crystal & symmetry & case & method & remark & result & expt. \\
\hline
RbCl (rubidium chloride) & P6$_3$/mmc, no. 194 & - & MACE-MPA-0+D3(BJ) (machine-learned potential) & - & G$_{VRH}$ 3.65 GPa; polycrystalline Young's modulus (Hill) 9.94 GPa & RbCl (Fm-3m): Young's modulus = 19 GPa (polycrystal, 298 K); RbCl (cubic, Fm-3m): shear modulus = 7.5 GPa (293 K, polycrystal average from single-crystal data) \\
wurtzite indium arsenide & - & - & PBE & doubtful & G$_{VRH}$ 23.00 GPa; polycrystalline Young's modulus (Hill) 59.69 GPa; C11 81.30 GPa; C12 39.56 GPa; C13 25.22 GPa; C33 99.15 GPa & InAs (F-43m): shear modulus = 29.5 GPa (isotropic average of measured elastic constants), Young's modulus = 76 GPa (polycrystal) \\
rock-salt LiBr & Fm-3m & - & r²SCAN & - & G$_{VRH}$ 18.75 GPa; polycrystalline Young's modulus (Hill) 46.04 GPa; C11 49.71 GPa; C12 17.39 GPa; C44 20.71 GPa & shear modulus = 15.06 GPa (rock salt, 295 K, Hill average of single-crystal elastic constants, ultrasonic pulse), Young's modulus = 37.67 GPa (NaCl structure, polycrystal, 298 K, Voigt-Reuss-Hill average of single-crystal constants, from single-crystal elastic constants), C11 = 39.37 GPa (NaCl structure, single crystal, 298 K, adiabatic, ultrasonic), C12 = 18.8 GPa (single crystal, 298 K), C44 = 19.1 GPa (single crystal, 298 K) \\
rock-salt indium nitride & - & - & AM05 & - & G$_{VRH}$ 102.1 GPa; polycrystalline Young's modulus (Hill) 254.4 GPa; C11 276.6 GPa; C12 112.5 GPa; C44 118.1 GPa; polycrystalline Poisson's ratio ν (Hill average) 0.246 & - \\
rhodochrosite (MnCO3) & R-3c & - & PBE & - & G$_{VRH}$ 41.03 GPa; polycrystalline Young's modulus (Hill) 107.9 GPa; maximum local spin moment 4.194 Bohr magnetons; polycrystalline Poisson's ratio ν (Hill average) 0.315; isotropic aggregate V$_P$ 6.464 km/s & ordered moment = 5 μB (calcite, for Mn) \\
ordered HgSe$_{0.25}$Te$_{0.5}$S$_{0.25}$ & P1, no. 1 & - & Stillinger-Weber (force field) & - & G$_{VRH}$ 16.53 GPa; polycrystalline Young's modulus (Hill) 44.61 GPa; maximum phonon frequency at Γ (simulation cell) 328.5 1/cm; energy difference ΔE with respect to the Pm arrangement having 46% dissimilar-atom pairs 1.429 meV per atom & - \\
NbZr$_2$HfO$_8$ & C222, no. 21 & - & SevenNet-0 (machine-learned potential) & - & G$_{VRH}$ 24.05 GPa; polycrystalline Young's modulus (Hill) 68.59 GPa; polycrystalline Poisson's ratio ν (Hill average) 0.426; isotropic aggregate V$_P$ 5.785 km/s; polycrystalline shear wave velocity 2.077 km/s; Debye temperature derived from elastic moduli 288.5 K & - \\
rock-salt ScN & Fm-3m & - & MACE-MPA-0 (machine-learned potential) & - & G$_{VRH}$ 163.7 GPa; polycrystalline Young's modulus (Hill) 381.8 GPa; C11 384.1 GPa; C12 94.14 GPa; C44 177.4 GPa; polycrystalline Poisson's ratio ν (Hill average) 0.167 & - \\
ordered In$_{0.5}$Ga$_{0.125}$Sc$_{0.375}$N & P3m1, no. 156 & - & PET-OMAD-S (machine-learned potential) & - & G$_{VRH}$ 50.60 GPa; polycrystalline Young's modulus (Hill) 135.6 GPa; C11 219.9 GPa; C12 115.7 GPa; C13 101.0 GPa; C33 199.9 GPa & - \\
Fe2CoPt2Cu3 & Pmm2 & - & EAM (force field) & - & G$_{VRH}$ 45.60 GPa; polycrystalline Young's modulus (Hill) 124.7 GPa & - \\
zinc-blende SiGe & F-43m & - & PET-OMat-S (machine-learned potential) & - & G$_{VRH}$ 53.24 GPa; polycrystalline Young's modulus (Hill) 128.3 GPa; structural energy difference relative to the P3m1 form 1.31 meV per atom; polycrystalline Poisson's ratio ν (Hill average) 0.205; Vickers hardness (empirical model) 8.039 GPa; isotropic aggregate V$_P$ 6.135 km/s & - \\
ordered InP$_{0.25}$As$_{0.5}$Sb$_{0.25}$ & P3m1, no. 156 & - & PBEsol & - & G$_{VRH}$ 23.54 GPa; polycrystalline Young's modulus (Hill) 61.54 GPa; C11 85.50 GPa; C12 41.26 GPa; C13 30.23 GPa; C33 104.3 GPa & - \\
A-type Lu2O3 & P-3m1 & - & PBE & - & G$_{VRH}$ 43.63 GPa; polycrystalline Young's modulus (Hill) 119.7 GPa; C11 267.5 GPa; C12 150.8 GPa; C13 102.3 GPa; C33 193.1 GPa & Lu2O3 (Ia-3): Young's modulus = 200 GPa (ceramic); Lu2O3 (Mn2O3 type, Ia-3): shear modulus = 69.31 GPa (polycrystal, 293 K, 96% dense, resonance) \\
ordered Cd$_{0.5}$Zn$_{0.5}$SnO$_3$ & R3, no. 146 & - & MACE-MPA-0 (machine-learned potential) & - & G$_{VRH}$ 35.52 GPa; polycrystalline Young's modulus (Hill) 97.61 GPa; C11 248.0 GPa; C12 124.5 GPa; C13 74.85 GPa; C33 162.0 GPa & - \\
BeCo$_2$Ti & Fm$\bar{3}$m, no. 225 & - & r²SCAN & - & G$_{VRH}$ 126.0 GPa; polycrystalline Young's modulus (Hill) 314.6 GPa; C11 366.7 GPa; C12 128.4 GPa; C44 130.9 GPa; polycrystalline Poisson's ratio ν (Hill average) 0.248 & - \\
zinc-blende titanium carbide & F$\bar{4}$3m, no. 216 & - & PBEsol & - & G$_{VRH}$ 33.99 GPa; polycrystalline Young's modulus (Hill) 95.73 GPa; C11 195.2 GPa; C12 163.4 GPa; C44 56.25 GPa & TiC (Fm-3m): shear modulus = 178 GPa (ceramic, 96% dense, pulse-echo ultrasonic); TiC (fcc, Fm-3m): Young's modulus = 450 GPa \\
GaLaGe & P$\bar{6}$m2, no. 187 & - & MACE-MPA-0 (machine-learned potential) & - & G$_{VRH}$ 42.96 GPa; polycrystalline Young's modulus (Hill) 106.3 GPa; C11 115.4 GPa; C12 44.39 GPa; C13 42.25 GPa; C33 118.7 GPa & - \\
Mg4TeSe3 & P-43m & - & MACE-MPA-0 (machine-learned potential) & - & G$_{VRH}$ 17.37 GPa; polycrystalline Young's modulus (Hill) 46.25 GPa; C11 59.83 GPa; C12 38.67 GPa; C44 24.21 GPa; polycrystalline Poisson's ratio ν (Hill average) 0.331 & - \\
ordered InAs$_{0.5}$Sb$_{0.5}$ & P3m1, no. 156 & - & PBE & - & G$_{VRH}$ 20.58 GPa; polycrystalline Young's modulus (Hill) 52.94 GPa; C11 70.16 GPa; C12 30.53 GPa; C13 21.39 GPa; C33 84.66 GPa & - \\
α-PbO2-type tin dioxide & - & - & PET-OMat-S (machine-learned potential) & - & G$_{VRH}$ 77.18 GPa; polycrystalline Young's modulus (Hill) 200.6 GPa; polycrystalline Poisson's ratio ν (Hill average) 0.299; isotropic aggregate V$_P$ 6.324 km/s; polycrystalline shear wave velocity 3.383 km/s; Debye temperature derived from elastic moduli 486.4 K & SnO2 (P42/mnm): shear modulus = 101 GPa (single crystal, Voigt-Reuss-Hill average of ultrasonic elastic constants), Young's modulus = 263 GPa (298 K), Poisson's ratio = 0.29 (298 K); SnO2 (cassiterite, P42/mnm): longitudinal speed of sound = 6.95 km/s (mean value for mineral); SnO2 (rutile, P42/mnm): transverse speed of sound = 3.75 km/s (polycrystal), Debye temperature = 554.8 K (298 K, from elastic constants, Hill average of measured single-crystal constants) \\
ZnCa$_4$O$_5$ & I4/mmm, no. 139 & - & MACE-MPA-0 (machine-learned potential) & - & G$_{VRH}$ 72.95 GPa; polycrystalline Young's modulus (Hill) 179.5 GPa; C11 204.6 GPa; C12 53.91 GPa; C13 67.78 GPa; C33 211.8 GPa & - \\
Pt$_2$AlAgF$_{12}$ & P$\bar{1}$, no. 2 & - & PET-MAD-S 1.6 (machine-learned potential) & - & G$_{VRH}$ 18.43 GPa; polycrystalline Young's modulus (Hill) 45.76 GPa; polycrystalline Poisson's ratio ν (Hill average) 0.241; isotropic aggregate V$_P$ 2.993 km/s; polycrystalline shear wave velocity 1.748 km/s; Debye temperature derived from elastic moduli 245.7 K & - \\
ordered In$_{0.5}$Ga$_{0.5}$S$_{0.125}$Se$_{0.875}$ & P3m1, no. 156 & - & PET-OMAD-S+D3(BJ) (machine-learned potential) & - & G$_{VRH}$ 20.35 GPa; polycrystalline Young's modulus (Hill) 51.63 GPa; C11 82.78 GPa; C12 29.50 GPa; C13 17.37 GPa; C33 52.68 GPa & - \\
Mn$_2$RbKO$_3$ & R$\bar{3}$m, no. 166 & - & CHGNet 0.3.0 (machine-learned potential) & not the ground state & G$_{VRH}$ 6.73 GPa; polycrystalline Young's modulus (Hill) 17.16 GPa; C11 39.45 GPa; C12 25.97 GPa; C13 -2.07 GPa; C33 16.16 GPa & - \\
Ge (germanium) & P4$_3$2$_1$2, no. 96 & - & vdW-DF-cx & - & G$_{VRH}$ 48.73 GPa; polycrystalline Young's modulus (Hill) 116.1 GPa; polycrystalline Poisson's ratio ν (Hill average) 0.192; Vickers hardness (empirical model) 7.359 GPa; isotropic aggregate V$_P$ 4.764 km/s & Ge (Fd-3m): shear modulus = 54.6 GPa, Young's modulus = 130 GPa, Poisson's ratio = 0.278 (close to -s12/s11, cube-axis value), longitudinal speed of sound = 5.4 km/s; Ge (diamond, Fd-3m): Knoop hardness = 800 kgf/mm² (298 K) \\
Cd$_2$AsI & P3m1, no. 156 & - & PBE+D3(BJ) & doubtful & G$_{VRH}$ 5.40 GPa; polycrystalline Young's modulus (Hill) 15.19 GPa; C11 52.36 GPa; C12 40.09 GPa; C13 9.67 GPa; C33 36.01 GPa & - \\
Si$_3$GeSn$_2$ & P3m1, no. 156 & - & PET-OMat-S (machine-learned potential) & - & G$_{VRH}$ 22.10 GPa; polycrystalline Young's modulus (Hill) 58.31 GPa; C11 80.00 GPa; C12 28.57 GPa; C13 46.53 GPa; C33 87.38 GPa & - \\
ordered ZnTe$_{0.25}$Se$_{0.75}$ & P$\bar{4}$3m, no. 215 & - & MACE-MPA-0 (machine-learned potential) & - & G$_{VRH}$ 23.65 GPa; polycrystalline Young's modulus (Hill) 61.72 GPa; C11 72.01 GPa; C12 43.05 GPa; C44 32.86 GPa; polycrystalline Poisson's ratio ν (Hill average) 0.305 & - \\
Al$_2$NAs & P$\bar{4}$m2, no. 115 & - & PET-OMAD-S (machine-learned potential) & - & G$_{VRH}$ 54.56 GPa; polycrystalline Young's modulus (Hill) 141.1 GPa; C11 189.6 GPa; C12 61.77 GPa; C13 89.23 GPa; C33 163.9 GPa & - \\
ordered Ba$_{0.5}$Ca$_{0.5}$Si$_2$ & P2/m, no. 10 & - & PET-OMAD-S (machine-learned potential) & - & G$_{VRH}$ 34.07 GPa; polycrystalline Young's modulus (Hill) 85.33 GPa; polycrystalline Poisson's ratio ν (Hill average) 0.252; isotropic aggregate V$_P$ 5.406 km/s; polycrystalline shear wave velocity 3.111 km/s; Debye temperature derived from elastic moduli 362.8 K & - \\
Y$_2$GeSiO$_7$ & Cm, no. 8 & - & SevenNet-l3i5 (machine-learned potential) & - & G$_{VRH}$ 50.79 GPa; polycrystalline Young's modulus (Hill) 134.7 GPa & - \\
Ba$_2$PbO$_4$ (barium orthoplumbate) & I4/mmm, no. 139 & at the lattice parameters of Ba$_2$SnO$_4$ & CHGNet 0.3.0 (machine-learned potential) & - & G$_{VRH}$ 36.08 GPa; polycrystalline Young's modulus (Hill) 99.04 GPa; C11 207.1 GPa; C12 81.35 GPa; C13 97.18 GPa; C33 200.8 GPa & - \\